Formula  Space group  System  Functional  Remark  Magnetic moment [μB per atom]  lab value
MoTaS3Se  P-6m2  on the lattice of MoReS3Se  PBE  -  0.00  -
VO2  I4/mmm  spins alternating (001) planes  PBE  -  0.00  -
Co1 Cs1 F6 Ga1  Imma  -  PBE+U  -  0.00  -
Ca1 Cr1 O7 Ti2  P21/m  -  r2SCAN  -  0.18  -
fcc Ni  -  -  PBE  -  0.62  saturation moment per atom 0.604 μB (fcc, 0 K)
As1 Br1 V1  Cmmm  -  PBE  -  0.00  -
Pt1 Se4 V1  C2/m  -  optB88-vdW  -  0.20  -
Mn6CuAl  P4/mmm  on the lattice of Ni6CuAl  PBEsol  doubtful  0.72  -
Al4 Co1 Ni2 Ru1  Pmmm  -  rVV10  -  0.03  -
Li1 Ni1  Pm-3m  in the unit cell of LiAu  r2SCAN  -  0.29  -
Hf1 Pt1 Te6 V1  P3m1  -  optB88-vdW  -  0.17  -
Fe3 La2 Ru3 Si4  P2/m  -0.5% [010] uniaxial strain  PBEsol  -  0.32  -
Ba2 O6 Ru1 Ta1  P4/mmm  -  PBEsol  -  0.09  -
Cs2 K1 Mn2 O4  Cmcm  -  r2SCAN  -  0.78  -
Ce1 Te3  -  isolated sheet, +2% equibiaxial in-plane strain  HSE06  -  0.21  -
Cd1 O3 V1  Cmcm  input structure: Cmcm, No. 63  PBEsol  -  0.20  Cd1 O3 V1 (Pnma): net moment 0.2 μB/atom (roughly, at 2 K, by SQUID magnetometry, on a polycrystal)
Co5 Fe2 Ni1  P4/mmm  -  PW91  -  1.67  -
Nb1 O8 Ta2 Ti1  Pmmm  -  PBE  -  0.06  -
Cd1 Cs4 F12 Ni3  R-3m  +3.6% equibiaxial strain in (0001)  LAK  -  0.30  -
Nb1 O6 Ru1 Sr2  P4/mcc  -  PBEsol  -  0.06  -
Bi2 Ni1 O4  P42/mbc  -  r2SCAN  -  0.00  -
MoVS4  P-6m2  -  PBE+D3(BJ)  -  0.13  -
Co1 Si1 V1  Pnma  -  PBE  -  0.00  -
Fe2 Ni1 Pt1  P2/m  +0.75% equibiaxial strain in (001)  RPBE  -  1.66  -
Ba1 Cr1 O3  P-3m1  -  r2SCAN  -  0.20  -
Al4 Co2 Mo1 W1  Pmm2  -1% equibiaxial strain in (001)  PBE  not the ground state  0.13  -
VWO5  Pmn21  -  LDA  -  0.13  -
Co1 Mn3 Si4  R3  -3% [0001] uniaxial strain  WC  -  0.21  -
F4 Mn1 Na1  P21/c  -  r2SCAN  -  0.67  -
Fe1 Mn2 Ni1  P4/mmm  -0.75% [110] uniaxial strain  PBE  -  1.90  -
F5 Hg1 Mn1  P21/c  -  r2SCAN  -  0.57  -
Cd1 Ni1 Pd2  Pmm2  ↑↓↑↓ spin stacking of (001) planes  LDA  -  0.00  -